Calculated properties

RPBE predicts that hcp barium has a calculated energy band gap of 0.0 eV. In experiments on Ba (Im-3m), the band gap is 0 eV (a metal, no gap). DFT-PBE gives L12 Pt₃Sn in Pm-3m an atomic volume of 17 A^3/atom. Measurements on it find a volume of 16.00 Å³/atom (diffraction). DFT (LDA) gives Sc2GaN3 in P-3m1 a calculated energy band gap of 0.7 eV. LAK predicts that InBNAs in R3m has an average v_F of 9.895 10⁵ m/s. DFT (LDA) gives GaBAs₂ in P-4m2 (under biaxial strain of -1.2% in the (001) plane) an atomic volume of 17 A^3/atom. DFT-PBE gives cubic niobium carbide an atomic volume of 11 A^3/atom. In the lab, NbC (Fm-3m) shows a volume of 11.16 Å³/atom (diffraction). GW (G0W0@PBE) predicts that cubic BaCl2 in Fm-3m has a calculated minimum direct band gap of 8.039 eV. DFT-PBEsol predicts that YGaN₂ in P3m1 has a conduction-band effective mass of 0.14 m_e. DFT-PBEsol gives fcc iridium in Fm-3m (+1.2% [001] uniaxial strain) a product of resistivity and electron mean free path in the ab plane of 3.730 10⁻¹⁶ Ω m², a c-axis resistivity scaling figure of merit (ρ_0λ) of 3.623 10⁻¹⁶ Ω m², a ΔE vs. the undeformed cell of 3.275 meV/atom and an applied uniaxial stress (σ > 0 for tension) of 6.092 GPa. MACE-MPA-0 (machine-learned potential) predicts that ZrTaCN in P4/mmm has a K_0 of 304 GPa. DFT (LDA) gives Li₂AlGaTe₄ in I-4 a K_0 of 33 GPa. DFT (r2SCAN) gives CsCl-type TiRu (under biaxial strain of +1% in the (001) plane) an atomic volume of 15 A^3/atom. Experiment gives unstrained TiRu (Pm-3m) a volume of 14.42 Å³/atom (diffraction). DFT (r2SCAN) gives NaSbF₆ (sodium hexafluoroantimonate) in Fm-3m an a of 8.274 Å, a density ρ of 3.034 g cm⁻³ and an average nearest-neighbor distance of 1.936 Å. Measurements on it find a = 8.201 Å (cubic, single crystal). DFT-PBEsol predicts that LaCu₂ in P6/mmm (at a pressure of 10 GPa) has a lowest optical-branch frequency at the BZ center (negative for an imaginary mode) of 129.8 1/cm. DFT (r2SCAN) predicts that WVC in I-4m2 has an average DOS within approximately ±0.2 eV of the Fermi level of 0.659 states/eV per atom, a G_H of 123.9 GPa, a Hill Young's modulus E_H of 316.6 GPa, an elastic constant C11 of 572.3 GPa, an elastic constant C12 of 140.4 GPa and an elastic constant C13 of 158.7 GPa. DFT-PBEsol predicts that AlBN₂ in R3m (under biaxial strain of -1% in the (11-20) plane) has a K_0 of 266 GPa. LDA (VWN) predicts that AgCo₂Ge in Fm-3m (fixed LiCo₂Ge cell) has an average DOS within approximately ±0.2 eV of the Fermi level of 0.806 states/eV per atom, an average v_F of 2.490 10⁵ m/s and a largest local magnetic moment (spin contribution) of 0.000 μ_B. DFT-PBE predicts that NaAsCO in R3m (remark: doubtful: it relaxed to a cell whose proportions differ from the given one's by over 8%) has a harmonic average of the effective mass of holes over crystal directions of 1.593 m_e. DFT-PBEsol predicts that TaNbMo in P3m1 has an elastic constant C33 of 259.4 GPa, an elastic constant C44 of 78.95 GPa, a free-carrier plasma energy averaged over all directions of 7.598 eV, an intraband plasma frequency ω_p (E ∥ ab) of 7.564 eV, a Drude plasma frequency for light polarized along c of 7.665 eV and a product of resistivity and electron mean free path, averaged over directions of 5.749 10⁻¹⁶ Ω m². DFT-PBEsol gives Al₂ScInN₄ in R-3m a density ρ of 5.549 g cm⁻³, an average nearest-neighbor distance of 2.124 Å, an a of 3.054 Å, a length of lattice vector c of 29.99 Å and an average of the 6 shortest interatomic distances from the Al site of 2.087 Å. DFT-PBEsol gives ZrVC₂ in P4/mmm an atomic volume of 11 A^3/atom. PET-OMAD-S (machine-learned potential) predicts that half-Heusler YNiBi has an atomic volume of 22 A^3/atom. DFT-PBEsol gives Al₄Sb₃As in R3m a conduction-band effective mass of 0.10 m_e. DFT (LDA) predicts that TiTaSi2 in P4/mmm has a heat of formation of -0.4 eV/atom.